Computed values

GGA-PBEsol predicts that the (110) face of LuNaSSe (I4<sub>1</sub>md) (11.9 Å thick film) has a conduction band minimum below the vacuum level of 2.86 eV.
HSE06@PBE gives a 2D slab of ordered W<sub>0.5</sub>Mo<sub>0.5</sub>S<sub>1.5</sub>Se<sub>0.5</sub> (Cm) (1L) (remark: doubtful) an ionization potential of 6.01 eV.
r²SCAN predicts that HfSnSO<sub>3</sub> (Cm) (remark: doubtful: the cell and its end members may not have kept one structure) has a HfSnO<sub>4</sub>–HfSnS<sub>4</sub> mixing energy (P-421m endmembers as reference) of 124.5 meV atom⁻¹.
Experiment gives AgF2 (Pbca) a = 5.568, b = 5.831, c = 5.101 Å (orthorhombic Pbca, single crystal, single-crystal X-ray diffraction, on the paper's own axes) and a density of 5.942 g/cm³ (293 K). PBE+D3(BJ) gives alpha-AgF2 (Pbca) a unit cell dimension a of 5.257 Å, a lattice parameter b of 5.679 Å, a c of 5.806 Å, a theoretical density of 5.589 g/cc, a mean nearest-neighbour distance of 2.102 Å and a mean interlayer d-spacing of 2.903 Å.
GGA-PBEsol predicts that the (010) face of Na<sub>2</sub>Zn<sub>2</sub>S<sub>3</sub> (P2<sub>1</sub>/c) (10.6 Å thick film) has an ionization potential of 4.98 eV.
As measured, LaSbTe (P4/nmm) has a = 4.44 Å. GGA-PBEsol predicts that LaSbTe (P4/nmm) has a unit cell dimension a of 4.362 Å, a c of 9.477 Å, a theoretical density of 7.152 g/cc, a mean nearest-neighbour distance of 3.168 Å and a minimum interatomic distance of 3.084 Å.
LDA predicts that v<sub>Hf</sub> (q = 0) in HfMoCN (P3m1) (supercell size: 36 atoms) has an average displacement of first-nearest-neighbor atoms away from the defect site of 0.082 Å and a largest displacement magnitude among host-lattice atoms of 0.100 Å.
GGA-PBEsol predicts that the (001) face of Li<sub>2</sub>HOI (Pnma) (6.5 Å thick film) has a vertical distance between the film's topmost and bottommost nuclei of 5.356 Å and a minimum interatomic distance of 0.973 Å.
GGA-PBE predicts that the (10-10) face of Pt<sub>2</sub>B (P6<sub>3</sub>/mmc) (5.1 Å thick film) has a specific surface energy of 1.11 J/m².
GGA-PBEsol predicts that a (001) thin film of ZnPt (thickness ≈ 7 Å) (remark: doubtful) has an electronic DOS in a window of about ±0.2 eV centered on the Fermi energy of 0.370 states/eV per atom.
GGA-PBEsol gives v<sub>S</sub> (q = 0) in α-NaFeO2-type KBiS<sub>2</sub> (28 atoms per supercell, pure elements as reference) a formation energy E<sub>f</sub> of 2.19 eV.
Experimentally, Ba0.5Sr0.5TiO3 (alloy, Pm-3m) has an optical gap of 3.96 eV (film). TPSS predicts that v<sub>O</sub> (q = 0) (6-fold site) in ordered Ba<sub>0.5</sub>Sr<sub>0.5</sub>TiO<sub>3</sub> (I4mm) (supercell size: 40 atoms) has a calculated maximum bandgap in the neighbourhood of the Fermi energy of 2.113 eV and a calculated ε(lowest unoccupied) − ε(highest occupied) of 0.000 eV.
GGA-PBEsol predicts that the (010) face of NiCu<sub>3</sub> (C2/m) (3.8 Å thick film) (remark: doubtful) has an electronic DOS in a window of about ±0.2 eV centered on the Fermi energy of 0.567 states/eV per atom.
GGA-PBEsol predicts that PtPdSi (I-4m2) has a volume per atom of 15.2 A^3/atom.
GGA-PBE gives the (100) surface of marcasite-type RuTe2 (Pnnm) (8.0 Å film) a workfunction of 4.61 eV.
In the lab, MgO (Fm-3m) shows a mean surface energy of 1 J/m² (298 K). MS2 predicts that the (110) face of periclase (MgO) (6.0 Å thick film) (remark: doubtful: it includes the strain energy of another functional's geometry) has a specific surface energy of 2.34 J/m².
GGA-PBE predicts that RhCuAl<sub>4</sub> (I422) has a lowest optical-branch frequency at the BZ center (negative for an imaginary mode) of 136.1 1/cm.
rev-vdW-DF2 gives a 2D slab of brucite-type H<sub>2</sub>CoO<sub>2</sub> (1L) a cleaving energy of 0.54 J/m².
GGA-PBE gives the (11-20) surface of Ba2ScTaS6 (R-3) (3.5 Å film) an ionization potential of 5.38 eV.
PBE+D3(BJ) gives Mo<sub>Nb</sub> (q = 0) in NbMoSe<sub>4</sub> (P-6m2) (supercell size: 24 atoms) an average displacement of first-nearest-neighbor atoms away from the defect site of -0.037 Å and a largest displacement magnitude among host-lattice atoms of 0.066 Å.
In the lab, NbAs2 (C2/m) shows a band gap of 0 eV (a metal, no gap). GGA-PBE predicts that NbAs<sub>2</sub> (C2/m) has a calculated bandgap energy of 0.00 eV.
GGA-PBE gives a neutral O interstitial in GeSi7 (P-4m2) (under -3% of biaxial strain in the (001) plane, 32-atom cell, Si-rich) (remark: doubtful) a formation energy E<sub>f</sub> of -2.33 eV.
GGA-PBEsol gives the (10-10) face of InGaS<sub>3</sub> (R32) (7.4 Å thick film) an ionization potential of 6.27 eV.
GGA-PBE predicts that Zr3TiO8 (P-43m) has a unit cell dimension a of 5.111 Å, a theoretical density of 5.593 g/cc, a mean nearest-neighbour distance of 2.013 Å and a mean bond length at the Zr site for 8-fold coordination of 2.232 Å.
GGA-PBEsol predicts that Sc<sub>3</sub>Al<sub>2</sub>GaN<sub>6</sub> (C2/m) has a theoretical density of 4.702 g/cc, a mean nearest-neighbour distance of 2.123 Å, a unit cell dimension a of 9.701 Å, a lattice parameter b of 4.308 Å, a c of 6.119 Å and an angle between the a and c axes of the conventional cell of 108.9 deg.
GGA-PBE gives the (001) face of CrB-type NiB (7.5 Å thick film) an electronic DOS in a window of about ±0.2 eV centered on the Fermi energy of 0.371 states/eV per atom.
LDA gives Sn<sub>Se</sub> (q = 0) in Janus SnSSe (27 atoms per supercell, pure elements as reference) (remark: doubtful: it includes the strain energy of another functional's geometry) a formation energy E<sub>f</sub> of 1.43 eV.
EAM (force field) gives the (11-20) surface of CoNiCu (P3m1) (4.9 Å film) a specific surface energy of 2.00 J/m².
PBE+D3 predicts that SiCO<sub>4</sub> (Cc) (remark: doubtful) has a hole effective mass (harmonic mean over directions) of 3.089 mₑ.
AM05 gives Pt3Zn3Al2 (Pm) an electronic DOS in a window of about ±0.4 eV centered on the Fermi energy of 0.288 states/eV per atom.
In the lab, GaP0.5As0.5 (alloy, F-43m) shows a smallest direct gap of 2.04 eV (polycrystal, 1e+17 carriers per cm³, 300 K, electroreflectance). PBE0@PBE gives the (11-20) surface of CuPt-ordered Ga2PAs (R3m) (5.9 Å film) a calculated E<sub>g</sub> (direct) of 1.822 eV.
PBE0@PBE predicts that the (010) face of YF<sub>3</sub> (Pnma) (10.4 Å thick film) has a calculated E<sub>g</sub> (direct) of 10.24 eV.